With PET-OMat-S (machine-learned potential), we obtain for hedenbergite (CaFeSi2O6) a cell volume per atom of 12 Å^3/atom. Experiment gives it a volume of 11.27 Å³/atom (298 K, diffraction). With PBE, we obtain for HfSe2 [Fm-3m] a cell volume per atom of 24 Å^3/atom. Calculations on Nb2TiPdSi4 [Pm] with PET-OMat-S (machine-learned potential) yield a cell volume per atom of 15 Å^3/atom. Calculations on WC-type VN with TPSS yield a cell volume per atom of 9 Å^3/atom. Experimentally, VN (Fm-3m) has a volume of 8.79 Å³/atom (diffraction). With MACE-MPA-0 (machine-learned potential), we obtain for wurtzite MgTe [P63mc] (at 2 GPa) a cell volume per atom of 33 Å^3/atom. Measurements on MgTe (P63mc) at ambient pressure find a volume of 32.42 Å³/atom (diffraction). With PBEsol, we obtain for Ba2ZrSnO6 [P4/mmm] ((110) in-plane biaxial strain of +1.2%) a cell volume per atom of 15 Å^3/atom. With PBEsol, we obtain for TaNbW2Se8 [Pm] a cell volume per atom of 20 Å^3/atom. Calculations on Ti3AlC [Pm-3m] with PET-MAD-S 1.6 (machine-learned potential) yield a cell volume per atom of 14 Å^3/atom.